DFT (PBEsol) predicts that Si substituting for As (Si_As) in CaCu2As2 (P-3m1) (1/18 substitution) has a substitutional energy of 0.77 eV.
r2SCAN+rVV10 predicts that Se substituting for Si (Se_Si) (site 1 of 2) in keatite (SiO2) (P43212) (1/12 substitution) has a substitutional energy of 8.29 eV.
HSE06 hybrid DFT gives Ba2Sr4TiO8 (I4/mmm) an E_f of -2.84 eV atom⁻¹.
DFT (PBEsol) gives Co2Os2Ga (Cm) an average distance d_avg from Os to the 12 nearest atoms of 2.598 Å and an average distance d_avg from Co to the 12 nearest atoms of 2.587 Å.
When Li2CO3 (C2/c) is measured, the optical gap is 7.5 eV (roughly, between 7.1 and 7.6 eV by the onset's assumed shape, at 295 K, by reflection electron energy loss spectroscopy). DD-r2SCANH gives Li2CO3 (P63/mmc) a theoretical energy gap of 8.40 eV.
r2SCAN meta-GGA gives the (11-20) surface plane of LuAuSi (P-6m2) (6.4-Å-thick slab) a theoretical energy gap of 0.00 eV.
WC gives the (010) surface of Mg2ZnSi (Amm2) (11.7 Å film) (remark: doubtful: it includes the strain energy of another functional's geometry) a surface energy σ of 1.08 J/m^2.
r2SCAN+SOC gives the (0 1 0) surface plane of Ag3BrI2 (Imm2) (20.2-Å-thick slab) (remark: doubtful: it includes the strain energy of another functional's geometry) a surface energy σ of 0.09 J/m^2.
DFT (PBEsol) gives the (10-11) surface plane of Sr4Te3 (R-3m) (11.9-Å-thick slab) a workfunction of 2.96 eV.
PET-MAD-S 1.6 (machine-learned potential) gives the (0 1 0) surface plane of YPdGa2 (Cmcm) (5.0-Å-thick slab) a surface energy σ of 1.23 J/m^2.
HSEsol predicts that the (1 1 0) surface plane of Ti2MoAu (P4/mmm) (6.8-Å-thick slab) has a workfunction of 4.38 eV.
HISS predicts that KLiS (P4/nmm) has a theoretical minimum direct band gap of 4.700 eV.
r2SCAN meta-GGA predicts that Nb substituting for Si (Nb_Si) in Si2CN4 (Pc) (1/8 substitution) has a theoretical width of the largest electronic gap close to EF of 2.504 eV and a theoretical ε(lowest unoccupied) − ε(highest occupied) of 0.602 eV.
DFT-LDA predicts that Ga2SSeTe (Cm) (remark: doubtful: it includes the strain energy of another functional's geometry) has an E_f of -0.46 eV atom⁻¹.
DFT-LDA predicts that the (0 0 1) surface plane of MoAl2 (Cmcm) (11.0-Å-thick slab) has a workfunction of 4.53 eV.
HISS gives the (0 1 0) surface plane of NbW4Mo2 (Fmm2) (8.9-Å-thick slab) (remark: doubtful: it includes the strain energy of another functional's geometry) a surface energy σ of 3.72 J/m^2.